[PBEsol] La2CuZnSi2 (space group Amm2): average volume per atom = 21.3 Å^3/atom
[PBEsol] K2NiF4-type Rb2MgF4 (space group I4/mmm), +2% uniaxial strain along [100]: average volume per atom = 16.3 Å^3/atom
[HISS+SOC] chalcopyrite silver indium diselenide (space group I-42d): average volume per atom = 27.8 Å^3/atom; vs expt.: volume 27.27 Å³/atom (diffraction)
[SOGGA11] L12 Ni3Sn: average volume per atom = 13.9 Å^3/atom; vs expt.: volume 13.03 Å³/atom (diffraction)
[WC] MgIn2SiO6 (space group R-3): average volume per atom = 10.3 Å^3/atom
[r2SCAN] InGa5As3Sb3 (space group P3m1), +0.8% isotropic strain within the (0001) plane: average volume per atom = 27.1 Å^3/atom
[PBEsol] Cd3TeS2 (space group C2): average volume per atom = 24.2 Å^3/atom
[r2SCAN+D4] barium aluminum sulfide (space group Cccm): average volume per atom = 25.4 Å^3/atom
[PBEsol] Mn5NiSn2N2 (space group I4/mmm) (remark: doubtful): average volume per atom = 11.5 Å^3/atom
[HSE06+D3(BJ)] As3P (space group P-3m1): average volume per atom = 21.3 Å^3/atom
[HSE06] TaVO5 (space group P-1): average volume per atom = 11.1 Å^3/atom; vs expt.: TaVO5 (Pnma): volume 16.19 Å³/atom (diffraction)
[r2SCAN] KCaCoH6 (space group F-43m): average volume per atom = 10.8 Å^3/atom
[MACE-MPA-0 (machine-learned potential)] SrCu2O3 (space group Pmmn), -1% uniaxial strain along [001]: average volume per atom = 13.5 Å^3/atom
[WC] RuRh3Al4 (space group Pmmm): average volume per atom = 13.3 Å^3/atom
[HSE06] Hg3Se2Te (space group Imm2): average volume per atom = 31.4 Å^3/atom
[PBEsol+D3(BJ)] MgHg2Te3 (space group Imm2), under 2 GPa: average volume per atom = 32.0 Å^3/atom
[HSE12] BaPt2In2 (space group I4/mmm): average volume per atom = 24.3 Å^3/atom
[PBEsol] Ba2TiSnO6 (space group Fm-3m), under 6 GPa: average volume per atom = 12.8 Å^3/atom
[Stillinger-Weber (force field)] Cd4Hg3S6Se (space group R3m), under 4 GPa: average volume per atom = 23.9 Å^3/atom
[PBEsol] SrO (space group P42/mnm): average volume per atom = 22.1 Å^3/atom; vs expt.: SrO (Fm-3m): volume 17.19 Å³/atom (298 K, diffraction)
[PET-MAD-S 1.6 (machine-learned potential)] Cu3GeN (space group Pm-3m): average volume per atom = 12.1 Å^3/atom
[SevenNet-l3i5 (machine-learned potential)] Lu2S (space group P63mc): average volume per atom = 23.6 Å^3/atom
[MS-B86bl] ZrTiCu (space group I4mm): average volume per atom = 17.3 Å^3/atom
[r2SCAN] ordered GeS0.8Se0.2 (space group I4/mmm): average volume per atom = 20.4 Å^3/atom
[HSE06+D3(BJ)] Sb2Se2Te (space group R3m), -3% [0001] uniaxial strain: average volume per atom = 26.5 Å^3/atom; vs expt.: unstrained Sb2Se2Te (R3m): volume 28.79 Å³/atom (diffraction)
[r2SCAN] Li6NCl3 (space group P-3m1): average volume per atom = 14.0 Å^3/atom
[r2SCAN] ZrV3CN3 (space group Amm2): average volume per atom = 9.7 Å^3/atom
[rVV10] Hf3Pt2SSe9 (space group P3m1): average volume per atom = 24.3 Å^3/atom
[r2SCAN] YInN2 (space group Pmn2_1): average volume per atom = 16.9 Å^3/atom
[PET-MAD-S 1.6 (machine-learned potential)] Cu2ZnGeSe2STe (space group P1): average volume per atom = 22.2 Å^3/atom
[PBEsol] tungsten diphosphide (space group Cmc2_1): average volume per atom = 14.5 Å^3/atom; vs expt.: volume 14.64 Å³/atom (diffraction)
[PBEsol] Sr2LaNbO6 (space group R-3): average volume per atom = 15.0 Å^3/atom